Calculated properties

## Ca₂ZrF₈ (space group I4̄2m)
r²SCAN results
bulk modulus: 91 GPa

## Sc5Zr3N8 (space group R-3m)
anisotropic Eliashberg theory in r2SCAN results
superconducting temperature by anisotropic Eliashberg theory in r2SCAN, with any correction for spin-orbit coupling: 0.5 K

## AgMg2GaS4 (space group Pmn21)
r²SCAN results
shear modulus: 21 GPa
Young's modulus: 56 GPa

## Zn₂ScSbO₆ (space group R3)
r²SCAN results
lattice thermal conductivity in its best direction at 300 K by the Boltzmann equation in r2SCAN: 4.72 W/(m K)

## Y3Ni2Ge3 (space group Cmcm)
r²SCAN results
density: 6.58 g/cm³
energy above competing phases: -8 meV/atom
cohesive energy: 5.04 eV/atom
states at Fermi level: 0.30 per eV per atom

## MgTi₂O₄ (space group R3m), double counting: following, bands: pbesol, kelvin: 600, wavelength: 5000
PBEsol+DMFT at 600 K with no U on the anions, paramagnetic results
energy of the lowest plasmon by DMFT, for the best-conducting or the mean polarisation: 1.54 eV

## BiClF8 (space group P-1)
HSE06+D3 results
volume: 16 Å³ per atom
measured: volume = 15.43 Å³/atom (diffraction)

## CdGa₂S₄ (space group I4̄), temperature: 300
Boltzmann equation in PET-MAD, on a structure that the potential relaxed and DFT didn't results
share of the lattice thermal conductivity that is tunnelling between modes at 300 K by the Boltzmann equation in a learned potential: 0.86 %
share of the heat-carrying phonons' scattering that is by four-phonon collisions at 300 K by the Boltzmann equation in a learned potential: 9.5 %
free path beyond which half of the heat is carried at 300 K by the Boltzmann equation in a learned potential: 132.1 nm
lattice thermal conductivity along a at 300 K by the Boltzmann equation in a learned potential: 7.49 W/(m K)
lattice thermal conductivity along b at 300 K by the Boltzmann equation in a learned potential: 7.49 W/(m K)
lattice thermal conductivity along c at 300 K by the Boltzmann equation in a learned potential: 7.27 W/(m K)

## β-NaFeO2-type LiGaSe₂ (010) surface
r²SCAN results
ionization energy: 6.3 eV

## Nb₄Ni₄Si₇ (space group I4/mmm)
r²SCAN results
density: 6.80 g/cm³
energy above competing phases: -9 meV/atom
cohesive energy: 5.79 eV/atom
states at Fermi level: 0.43 per eV per atom

## CsHg₃Bi (010) surface (space group Cmcm)
r2SCAN+rVV10 results
surface energy: 0.4 J/m²

## Y3GaS6 (space group Cmc21)
r2SCAN+rVV10 results
calculated least direct gap: 2.46 eV
measured: band gap = 2.88 eV (powder, optical absorption edge)

## CuAs₂O₆ (space group C2/m)
r²SCAN results
largest atomic moment: 0.73 μB
magnetisation: 0.00 T
lead of parallel spins over the best other order: -13 meV per magnetic atom

## NiRhTeO6 (space group P42nm)
PBEsol+U, of the electrons alone, at long wavelengths results
birefringence: 0.195
refractive index: 3.133

## CN (100) surface (space group Pnnm)
r²SCAN results
surface energy: 0.6 J/m²

## Ga₂Al₄O₉ (space group P3̄c1)
HSE06 results
magnetic moment: 0.0 μB per atom

## Nb₂CH (space group P3m1)
r²SCAN results
formation energy: -0.6 eV per atom

## low-temperature Ru₂Ge₃ (111) surface
r²SCAN results
surface energy: 1.8 J/m²

## monoclinic ZrO₂ (110) surface
r2SCAN+rVV10 results
surface energy: 1.7 J/m²
measured: ZrO2 (monoclinic, P21/c): mean surface energy = 3.4 J/m² (surface enthalpy, anhydrous surface, averaged over facets, calorimetry on nanoparticles)

## Cr₂F₅ (space group C2/c)
HSE06 results
calculated band gap: 3.1 eV

## Mg₄Ni (space group I4/m)
r2SCAN+rVV10, from the optical spectrum results
plasma energy of the free electrons: 5.17 eV

## HoPt₄ (space group Cmmm)
r²SCAN results
formation energy: -0.9 eV per atom

## TlWSbO₆ (space group Ima2)
r2SCAN+rVV10 with the gap of HSE06, with independent particles results
highest principal long-wave refractive index: 2.11
energy of the single oscillator that stands for its dispersion: 7.6 eV

## Li4Co3Sb5O16 (space group Cm)
r2SCAN+U+rVV10 results
volume: 12 Å³ per atom

## YTe₅ (041) surface (space group Cmcm)
r2SCAN+D4 results
work function: 5.0 eV

## MgHg4Te5 (space group I-4m2), temperature: 300
HSE06 results
remark: k-mesh untested
lattice thermal conductivity in its best direction at 300 K by the Boltzmann equation in HSE06: 1.14 W/(m K)
mean lattice thermal conductivity with one isotope of each element at 300 K by the Boltzmann equation in HSE06: 1.06 W/(m K)
lattice thermal conductivity along a at 300 K by the Boltzmann equation in HSE06: 1.14 W/(m K)
lattice thermal conductivity along b at 300 K by the Boltzmann equation in HSE06: 1.14 W/(m K)
lattice thermal conductivity along c at 300 K by the Boltzmann equation in HSE06: 0.87 W/(m K)

## Mn₃Co₄Ge (112̄6) surface (space group R3̄m)
r²SCAN results
surface energy: 2.4 J/m²

## GdMnO₃ (space group Pnma)
r2SCAN+U with the gap of HSE06, with independent particles results
film's extinction coefficient k at 193 nm: 0.80
film's refractive index n at 193 nm: 2.55

## Fe₄Ni₁₅Ge (space group P4/mmm)
r²SCAN results
shear modulus: 103 GPa
Young's modulus: 266 GPa

## DyNiZn (space group P-62m)
r²SCAN results
spread of the superconducting gap over the Fermi surface in r2SCAN, with any correction for spin-orbit coupling: 21 %
London penetration depth without defects in r2SCAN, with any correction for spin-orbit coupling: 64 nm
coherence length without defects in r2SCAN, with any correction for spin-orbit coupling: 136 nm
product of λ and the phonons' mean square energy in r2SCAN, with any correction for spin-orbit coupling: 112 meV²
logarithmic mean energy of the phonons that couple: 11.5 meV

## LiMn₃O₆ (001) surface (space group Cm)
r²SCAN results
remark: may be polar
surface energy: 1.0 J/m²

## Nb₄O₅ (space group P4₂/nmc)
r²SCAN results
density: 7.02 g/cm³
energy above competing phases: 14 meV/atom
cohesive energy: 6.85 eV/atom